DFT results

[HSE] CdP2 [Pna21]: HSE06 lattice thermal conductivity in the a direction at 300 K from the phonon BTE = 9.75 W/(m·K), b-axis lattice thermal conductivity at 300 K (HSE06, phonon BTE) = 9.69 W/(m·K), lattice thermal conductivity along the c axis at 300 K (BTE, HSE06) = 11.13 W/(m·K), MFP below which phonons contribute 50% of κ_lat at 300 K (HSE06, BTE) = 350.3 nm, HSE06-BTE average κ_lat at 300 K with no isotope scattering = 10.40 W/(m·K), 4ph share of the total scattering rate of heat-carrying phonons at 300 K (HSE06 phonon BTE) = 7.8 %; vs measured: CdP2 (P43212): thermal conductivity = 15 W/(m K) (single crystal, 300 K)
[HSE] rock-salt MgS: HSE06 lattice thermal conductivity in the a direction at 300 K from the phonon BTE = 15.72 W/(m·K), b-axis lattice thermal conductivity at 300 K (HSE06, phonon BTE) = 15.72 W/(m·K), lattice thermal conductivity along the c axis at 300 K (BTE, HSE06) = 15.72 W/(m·K), MFP below which phonons contribute 50% of κ_lat at 300 K (HSE06, BTE) = 17.1 nm, HSE06-BTE average κ_lat at 300 K with no isotope scattering = 16.44 W/(m·K), 4ph share of the total scattering rate of heat-carrying phonons at 300 K (HSE06 phonon BTE) = 20.8 %
[HSE] La3NS3 [Pnma]: HSE06 lattice thermal conductivity in the a direction at 300 K from the phonon BTE = 1.34 W/(m·K), b-axis lattice thermal conductivity at 300 K (HSE06, phonon BTE) = 3.46 W/(m·K), lattice thermal conductivity along the c axis at 300 K (BTE, HSE06) = 1.33 W/(m·K), MFP below which phonons contribute 50% of κ_lat at 300 K (HSE06, BTE) = 13.6 nm, HSE06-BTE average κ_lat at 300 K with no isotope scattering = 2.05 W/(m·K), 4ph share of the total scattering rate of heat-carrying phonons at 300 K (HSE06 phonon BTE) = 5.0 %
[HSE] Fe2O2(TeO3) [P21/c] (remark: without scattering by spins): HSE06 lattice thermal conductivity in the a direction at 300 K from the phonon BTE = 4.19 W/(m·K), b-axis lattice thermal conductivity at 300 K (HSE06, phonon BTE) = 4.08 W/(m·K), lattice thermal conductivity along the c axis at 300 K (BTE, HSE06) = 3.75 W/(m·K), HSE06-BTE average κ_lat at 300 K with no isotope scattering = 4.04 W/(m·K), HSE06 BTE lattice thermal conductivity κL in the best-conducting direction at 300 K = 4.24 W/(m·K)
[HSE] CaZrSi2O7 [C2]: HSE06 lattice thermal conductivity in the a direction at 300 K from the phonon BTE = 3.36 W/(m·K), b-axis lattice thermal conductivity at 300 K (HSE06, phonon BTE) = 2.65 W/(m·K), lattice thermal conductivity along the c axis at 300 K (BTE, HSE06) = 4.13 W/(m·K), MFP below which phonons contribute 50% of κ_lat at 300 K (HSE06, BTE) = 7.1 nm, HSE06-BTE average κ_lat at 300 K with no isotope scattering = 3.37 W/(m·K), 4ph share of the total scattering rate of heat-carrying phonons at 300 K (HSE06 phonon BTE) = 20.5 %
[HSE] Lu4Hf3O12 [P-1]: HSE06 lattice thermal conductivity in the a direction at 300 K from the phonon BTE = 3.12 W/(m·K), b-axis lattice thermal conductivity at 300 K (HSE06, phonon BTE) = 3.01 W/(m·K), lattice thermal conductivity along the c axis at 300 K (BTE, HSE06) = 2.66 W/(m·K), MFP below which phonons contribute 50% of κ_lat at 300 K (HSE06, BTE) = 41.9 nm, HSE06-BTE average κ_lat at 300 K with no isotope scattering = 3.02 W/(m·K), 4ph share of the total scattering rate of heat-carrying phonons at 300 K (HSE06 phonon BTE) = 14.1 %
[HSE] chalcopyrite ZnGeP2 [I-42d]: HSE06 lattice thermal conductivity in the a direction at 300 K from the phonon BTE = 40.29 W/(m·K), b-axis lattice thermal conductivity at 300 K (HSE06, phonon BTE) = 40.29 W/(m·K), lattice thermal conductivity along the c axis at 300 K (BTE, HSE06) = 42.09 W/(m·K), MFP below which phonons contribute 50% of κ_lat at 300 K (HSE06, BTE) = 520.0 nm, HSE06-BTE average κ_lat at 300 K with no isotope scattering = 43.98 W/(m·K), 4ph share of the total scattering rate of heat-carrying phonons at 300 K (HSE06 phonon BTE) = 8.3 %; vs measured: thermal conductivity = 35 W/(m K) (single crystal, in the basal plane), thermal conductivity = 36 W/(m K) (along c, 300 K)
[HSE] Ba2NdSbO6 [R-3]: HSE06 lattice thermal conductivity in the a direction at 300 K from the phonon BTE = 1.30 W/(m·K), b-axis lattice thermal conductivity at 300 K (HSE06, phonon BTE) = 1.30 W/(m·K), lattice thermal conductivity along the c axis at 300 K (BTE, HSE06) = 1.40 W/(m·K), MFP below which phonons contribute 50% of κ_lat at 300 K (HSE06, BTE) = 1.5 nm, HSE06-BTE average κ_lat at 300 K with no isotope scattering = 1.33 W/(m·K), 4ph share of the total scattering rate of heat-carrying phonons at 300 K (HSE06 phonon BTE) = 26.6 %
[HSE] Sc7In3N2 [Cmmm] (remark: without scattering by electrons; metallic, and in good metals electrons carry most of the heat; the lattice part leaves out scattering by electrons, so may be too high): HSE06 lattice thermal conductivity in the a direction at 300 K from the phonon BTE = 8.96 W/(m·K), b-axis lattice thermal conductivity at 300 K (HSE06, phonon BTE) = 4.46 W/(m·K), lattice thermal conductivity along the c axis at 300 K (BTE, HSE06) = 9.38 W/(m·K), HSE06-BTE average κ_lat at 300 K with no isotope scattering = 7.62 W/(m·K), HSE06 BTE lattice thermal conductivity κL in the best-conducting direction at 300 K = 9.38 W/(m·K)
[HSE] AgZn2InTe4 [I-42m]: HSE06 lattice thermal conductivity in the a direction at 300 K from the phonon BTE = 4.30 W/(m·K), b-axis lattice thermal conductivity at 300 K (HSE06, phonon BTE) = 4.30 W/(m·K), lattice thermal conductivity along the c axis at 300 K (BTE, HSE06) = 4.23 W/(m·K), MFP below which phonons contribute 50% of κ_lat at 300 K (HSE06, BTE) = 128.0 nm, HSE06-BTE average κ_lat at 300 K with no isotope scattering = 4.32 W/(m·K), four-phonon contribution to the total scattering rate of heat-carrying phonons at 300 K (HSE06) = 19.5 %
[HSE] corundum-type Mg4Ta2O9 [P-3c1]: HSE06 lattice thermal conductivity in the a direction at 300 K from the phonon BTE = 6.86 W/(m·K), b-axis lattice thermal conductivity at 300 K (HSE06, phonon BTE) = 6.86 W/(m·K), lattice thermal conductivity along the c axis at 300 K (BTE, HSE06) = 7.84 W/(m·K), MFP below which phonons contribute 50% of κ_lat at 300 K (HSE06, BTE) = 56.8 nm, HSE06-BTE average κ_lat at 300 K with no isotope scattering = 7.23 W/(m·K), 4ph share of the total scattering rate of heat-carrying phonons at 300 K (HSE06 phonon BTE) = 3.8 %
[HSE] monoclinic wolframite ScNbO4: HSE06 lattice thermal conductivity in the a direction at 300 K from the phonon BTE = 8.79 W/(m·K), b-axis lattice thermal conductivity at 300 K (HSE06, phonon BTE) = 5.90 W/(m·K), lattice thermal conductivity along the c axis at 300 K (BTE, HSE06) = 10.82 W/(m·K), MFP below which phonons contribute 50% of κ_lat at 300 K (HSE06, BTE) = 24.1 nm, HSE06-BTE average κ_lat at 300 K with no isotope scattering = 8.51 W/(m·K), 4ph share of the total scattering rate of heat-carrying phonons at 300 K (HSE06 phonon BTE) = 3.8 %
[HSE] BaSr2Y2Cu2PtO10 [Cm] (remark: without scattering by spins): HSE06 lattice thermal conductivity in the a direction at 300 K from the phonon BTE = 1.75 W/(m·K), b-axis lattice thermal conductivity at 300 K (HSE06, phonon BTE) = 2.40 W/(m·K), lattice thermal conductivity along the c axis at 300 K (BTE, HSE06) = 2.26 W/(m·K), HSE06-BTE average κ_lat at 300 K with no isotope scattering = 2.09 W/(m·K), HSE06 BTE lattice thermal conductivity κL in the best-conducting direction at 300 K = 2.40 W/(m·K)
[HSE] Ga2AlP3 [I-4m2]: HSE06 lattice thermal conductivity in the a direction at 300 K from the phonon BTE = 55.72 W/(m·K), b-axis lattice thermal conductivity at 300 K (HSE06, phonon BTE) = 55.72 W/(m·K), lattice thermal conductivity along the c axis at 300 K (BTE, HSE06) = 40.60 W/(m·K), MFP below which phonons contribute 50% of κ_lat at 300 K (HSE06, BTE) = 732.3 nm, HSE06-BTE average κ_lat at 300 K with no isotope scattering = 52.31 W/(m·K), 4ph share of the total scattering rate of heat-carrying phonons at 300 K (HSE06 phonon BTE) = 6.7 %
[HSE] orthorhombic ZnGeN2 [Pna21]: HSE06 lattice thermal conductivity in the a direction at 300 K from the phonon BTE = 62.46 W/(m·K), b-axis lattice thermal conductivity at 300 K (HSE06, phonon BTE) = 64.52 W/(m·K), lattice thermal conductivity along the c axis at 300 K (BTE, HSE06) = 67.45 W/(m·K), MFP below which phonons contribute 50% of κ_lat at 300 K (HSE06, BTE) = 466.4 nm, HSE06-BTE average κ_lat at 300 K with no isotope scattering = 69.87 W/(m·K), 4ph share of the total scattering rate of heat-carrying phonons at 300 K (HSE06 phonon BTE) = 3.3 %
[HSE] CuZn2V2O8 [P-1] (remark: without scattering by spins): HSE06 lattice thermal conductivity in the a direction at 300 K from the phonon BTE = 6.76 W/(m·K), b-axis lattice thermal conductivity at 300 K (HSE06, phonon BTE) = 5.81 W/(m·K), lattice thermal conductivity along the c axis at 300 K (BTE, HSE06) = 4.01 W/(m·K), HSE06-BTE average κ_lat at 300 K with no isotope scattering = 5.55 W/(m·K), HSE06 BTE lattice thermal conductivity κL in the best-conducting direction at 300 K = 7.13 W/(m·K)
[HSE] Mn2TiO6 [P-31m] (remark: without scattering by spins): HSE06 lattice thermal conductivity in the a direction at 300 K from the phonon BTE = 10.72 W/(m·K), b-axis lattice thermal conductivity at 300 K (HSE06, phonon BTE) = 10.72 W/(m·K), lattice thermal conductivity along the c axis at 300 K (BTE, HSE06) = 9.10 W/(m·K), HSE06-BTE average κ_lat at 300 K with no isotope scattering = 10.22 W/(m·K), HSE06 BTE lattice thermal conductivity κL in the best-conducting direction at 300 K = 10.72 W/(m·K)
[HSE] Zr3Al2N [P4132] (remark: without scattering by electrons or spins, k-mesh untested; metallic, and in good metals electrons carry most of the heat; the lattice part leaves out scattering by electrons, so may be too high): HSE06 lattice thermal conductivity in the a direction at 300 K from the phonon BTE = 8.31 W/(m·K), b-axis lattice thermal conductivity at 300 K (HSE06, phonon BTE) = 8.31 W/(m·K), lattice thermal conductivity along the c axis at 300 K (BTE, HSE06) = 8.31 W/(m·K), HSE06-BTE average κ_lat at 300 K with no isotope scattering = 8.54 W/(m·K), HSE06 BTE lattice thermal conductivity κL in the best-conducting direction at 300 K = 8.31 W/(m·K)
[HSE] Rb2PdP2 [Cmcm]: HSE06 lattice thermal conductivity in the a direction at 300 K from the phonon BTE = 0.73 W/(m·K), b-axis lattice thermal conductivity at 300 K (HSE06, phonon BTE) = 0.56 W/(m·K), lattice thermal conductivity along the c axis at 300 K (BTE, HSE06) = 1.22 W/(m·K), MFP below which phonons contribute 50% of κ_lat at 300 K (HSE06, BTE) = 5.0 nm, HSE06-BTE average κ_lat at 300 K with no isotope scattering = 0.84 W/(m·K), 4ph share of the total scattering rate of heat-carrying phonons at 300 K (HSE06 phonon BTE) = 21.7 %
[HSE] CaAl4O7 [C2/c]: HSE06 lattice thermal conductivity in the a direction at 300 K from the phonon BTE = 8.92 W/(m·K), b-axis lattice thermal conductivity at 300 K (HSE06, phonon BTE) = 8.21 W/(m·K), lattice thermal conductivity along the c axis at 300 K (BTE, HSE06) = 11.85 W/(m·K), MFP below which phonons contribute 50% of κ_lat at 300 K (HSE06, BTE) = 42.0 nm, HSE06-BTE average κ_lat at 300 K with no isotope scattering = 9.82 W/(m·K), 4ph share of the total scattering rate of heat-carrying phonons at 300 K (HSE06 phonon BTE) = 6.5 %
[HSE] CuAu-ordered Ga2AsP [P-4m2]: HSE06 lattice thermal conductivity in the a direction at 300 K from the phonon BTE = 48.51 W/(m·K), b-axis lattice thermal conductivity at 300 K (HSE06, phonon BTE) = 48.51 W/(m·K), lattice thermal conductivity along the c axis at 300 K (BTE, HSE06) = 41.28 W/(m·K), MFP below which phonons contribute 50% of κ_lat at 300 K (HSE06, BTE) = 449.8 nm, HSE06-BTE average κ_lat at 300 K with no isotope scattering = 47.30 W/(m·K), 4ph share of the total scattering rate of heat-carrying phonons at 300 K (HSE06 phonon BTE) = 8.1 %; vs measured: GaP0.5As0.5 (alloy, F-43m): thermal conductivity = 0.14 W/(cm K) (polycrystal, 273 K, Te-, Se- or Si-doped, n = 2-4e18 cm-3)
[HSE] Zn2SnGeN4 [Pmn21]: HSE06 lattice thermal conductivity in the a direction at 300 K from the phonon BTE = 49.07 W/(m·K), b-axis lattice thermal conductivity at 300 K (HSE06, phonon BTE) = 41.26 W/(m·K), lattice thermal conductivity along the c axis at 300 K (BTE, HSE06) = 49.13 W/(m·K), MFP below which phonons contribute 50% of κ_lat at 300 K (HSE06, BTE) = 387.6 nm, HSE06-BTE average κ_lat at 300 K with no isotope scattering = 50.05 W/(m·K), 4ph share of the total scattering rate of heat-carrying phonons at 300 K (HSE06 phonon BTE) = 3.4 %
[HSE] CaZrV2O8 [I-4m2]: HSE06 lattice thermal conductivity in the a direction at 300 K from the phonon BTE = 4.62 W/(m·K), b-axis lattice thermal conductivity at 300 K (HSE06, phonon BTE) = 4.62 W/(m·K), lattice thermal conductivity along the c axis at 300 K (BTE, HSE06) = 6.46 W/(m·K), MFP below which phonons contribute 50% of κ_lat at 300 K (HSE06, BTE) = 13.4 nm, HSE06-BTE average κ_lat at 300 K with no isotope scattering = 5.25 W/(m·K), 4ph share of the total scattering rate of heat-carrying phonons at 300 K (HSE06 phonon BTE) = 8.6 %
[HSE] pyrochlore Ca2Sb2O7: HSE06 lattice thermal conductivity in the a direction at 300 K from the phonon BTE = 11.04 W/(m·K), b-axis lattice thermal conductivity at 300 K (HSE06, phonon BTE) = 11.04 W/(m·K), lattice thermal conductivity along the c axis at 300 K (BTE, HSE06) = 11.04 W/(m·K), MFP below which phonons contribute 50% of κ_lat at 300 K (HSE06, BTE) = 65.6 nm, HSE06-BTE average κ_lat at 300 K with no isotope scattering = 11.16 W/(m·K), 4ph share of the total scattering rate of heat-carrying phonons at 300 K (HSE06 phonon BTE) = 6.3 %